DFT results

| Compound | Symmetry | Case | lab value | Method | Remark | Result |
|---|---|---|---|---|---|---|
| antifluorite potassium sulphide | - | S-site Se (Se_S), 1 in every 8 substituted | - | r2SCAN | - | unit cell dimension a 7.444 Å; mean distance between the dopant and its 8 nearest neighbours 3.278 Å; volume change per atom 1.420 % |
| PbLa₂TiO₆ | R3̄ | Ti-site Sb (Sb_Ti), 1 in every 4 substituted | - | PBE | - | unit cell dimension a 6.181 Å; unit cell dimension c 14.15 Å; mean distance between the dopant and its 6 nearest neighbours 2.027 Å; volume change per atom 1.399 % |
| FePt₂Ni | C2/m | - | - | r2SCAN | - | D(E) averaged from about 0.4 eV below to about 0.4 eV above EF 0.623 states/eV per atom; spin polarization ratio near the Fermi energy -52.87 %; maximum spin magnetic moment on a single atom 3.448 μB |
| GeSi₂ | P3̄m1 | Ge-site P (P_Ge), biaxial ε∥ = +1% in (0001) ({111} in cubic indices), 1/8 substitution | - | PBEsol | - | substitution energy 0.3 eV |
| ordered Mg₀.₅Zn₀.₅Al₂O₄ | I4̄m2 | Al-site Sn (Sn_Al), 1 in every 8 substituted | - | PBE | - | unit cell dimension a 5.890 Å; unit cell dimension c 8.306 Å; mean distance between the dopant and its 6 nearest neighbours 2.186 Å; volume change per atom 5.574 % |
| Al2TeSe | - | neutral Se-on-Te antisite in a sheet, 36-atom cell, from the pure elements | - | r2SCAN | - | E_f -0.9 eV |
| Ba₂TiSnO₆ | Fm3̄m | Sn-site In (In_Sn), 1 in every 4 substituted | - | MACE-MPA-0 (machine-learned potential) | - | substitution energy 1.1 eV |
| HfSn2STe3Se2 | - | sheet | - | PBEsol | - | D(E) averaged from about 0.4 eV below to about 0.4 eV above EF 0.252 states/eV per atom; alloy formation energy referenced to the corresponding HfSn₂SSe₅ and HfSn₂STe₅ sheets 21.76 meV atom⁻¹ |
| Sc₂SeTe₂ | - | neutral Te vacancy defect (Vac_Te) in a sheet, 35-site supercell, all Δμ = 0 relative to the elemental phases | - | PBE | doubtful | E_f 2.2 eV |
| gallium niobate (GaNbO₄) | C2/m | (100) facet, 11.9 Å thick | - | RPBE | - | electron affinity 4.2 eV |
| rutile vanadium dioxide(100) surface | P4₂/mnm | 4.5 Å thick | - | PBEsol | - | mean nearest-neighbour distance 1.786 Å; z_max − z_min of the slab's atomic positions 4.134 Å; shortest interatomic distance 1.783 Å |
| Ga₂NAs(112̄0) surface | R3m | 7.2 Å thick | - | r2SCAN | - | calculated electronic band gap 0.8 eV |
| beta-silicon carbide | - | - | volume = 10.35 Å³/atom (diffraction) | MS2 | - | volume per atom 10 Å³ per atom |
| Zr₆CN₃ | R3 | - | - | r2SCAN | - | D(E) averaged from about 0.4 eV below to about 0.4 eV above EF 0.521 states/eV per atom |
| CdI2-type hafnium disulphide | - | neutral interstitial S (Sᵢ), cell size N_atoms = 27 | - | PBE+D3(BJ) | - | greatest distance moved by any host atom 1.052 Å |
| Sn₅ZnO₆ | Pm | two-dimensional structure, 1-layer | - | PBE+D3(BJ) | doubtful | ionisation energy 5.1 eV |
| cubic barium tin oxide | Pm3̄m | Ba-site Sr (Sr_Ba), 1 in every 8 substituted | - | AM05 | doubtful | substitution energy 0.2 eV |
| Sn₂Ge₂C(010) surface | Cm | 3.9 Å thick | - | r2SCAN | - | ionisation energy 4.7 eV |
| BiSbSeTe₂ | P1 | - | - | HSE06@PBE | - | calculated largest gap near EF 0.353 eV; calculated occupied-unoccupied gap 0.353 eV |
| ScGe₂NbO₈ | I4̄ | neutral Ge vacancy defect (Vac_Ge) (site 1 of 2), cell size N_atoms = 24 | - | PBEsol | - | average displacement of first-nearest-neighbor atoms away from the defect site 0.216 Å; greatest distance moved by any host atom 0.255 Å |
| B₂NP | - | (112̄0) surface slab, around 7 Å in thickness, indices relative to the ordered structure's axes, outermost P exchanged for Sb | - | r2SCAN+D4 | - | calculated electronic band gap 0.7 eV |
| orthorhombic NiGe | Pnma | (100) surface, 8.0 Å film | - | PBEsol | - | mean nearest-neighbour distance 2.346 Å; z_max − z_min of the slab's atomic positions 7.178 Å; shortest interatomic distance 2.309 Å |
| ordered Sn₀.₃₇₅Ge₀.₆₂₅ | P4̄3m | - | - | GFN1-xTB (tight binding) | - | mixing energy relative to Ge and Sn in the Fd3̄m structure -183.4 meV atom⁻¹ |
| ordered Mg₀.₅Cd₀.₂₅Zn₀.₂₅O | P4/mmm | neutral O vacancy defect (Vac_O) (next to 2 Cd and 4 Mg), cell size N_atoms = 32 | - | PBE | - | average displacement of first-nearest-neighbor atoms away from the defect site -0.085 Å; greatest distance moved by any host atom 0.678 Å |